Computed values

Experiment gives unstrained Bi2Te2Se (R-3m) a = 4.284, c = 29.669 Å (X-ray diffraction). Experiment gives unstrained Bi2Te2Se (kawazulite, R-3m) a density of 8.08 g/cm³ (calculated from X-ray cell). Calculations on Bi<sub>2</sub>Te<sub>2</sub>Se in No. 166 (-2% biaxial strain in the (0001) plane) with PBE+D3(BJ) yield a lattice parameter a of 4.212 angstrom, a lattice constant c of 30.40 angstrom, a volumetric mass density of 8.022 g/cm³, a mean nearest-neighbor separation of 3.042 angstrom, a minimum first-shell distance around Te of 3.035 angstrom and a longest Te bond length in the first coordination shell of 3.035 angstrom.
Calculations on SiSSe in P3m1 with optB88-vdW yield a ΔH<sub>f</sub> of -0.4 eV/atom.
With Stillinger-Weber (force field), we obtain for Zn<sub>3</sub>CdSe<sub>2</sub>Te<sub>2</sub> in No. 6 (-1.2% biaxial strain in the (001) plane) an E<sub>strained</sub> − E<sub>unstrained</sub> of 2.779 meV/atom and a mean in-plane stress σ<sub>∥</sub> (positive = tensile) of -1.425 GPa.
With GGA-PBEsol, we obtain for PdHfSi<sub>2</sub> in No. 51 (remark: doubtful: it includes the strain energy of another functional's geometry) a ΔH<sub>f</sub> of -0.6 eV/atom.